First-principles data

With GGA-PBEsol, we obtain for In4BSb5 (space group Imm2) ((001)-plane biaxial strain: -0.5%) a lowest zone-center optical phonon frequency (negative if imaginary) of 31.43 1/cm.
With GGA-PBEsol, we obtain for RbHgInBr6 (space group P312) (remark: without LO-TO splitting) a highest phonon wavenumber at q = 0 (without LO–TO splitting) of 181 1/cm.
With SCAN, we obtain for MoIr2Al (space group P4/mmm) (remark: doubtful: it includes the strain energy of another functional's geometry) a ΔEf of -0.79 eV atom⁻¹.
With LDA, we obtain for Li3BN2 (space group P42/mnm) (at 10 GPa) a volume per atom of 7.9 Å3/atom. In the lab, Li3BN2 (P42/mnm) at ambient pressure shows a volume of 9.45 Å³/atom (diffraction).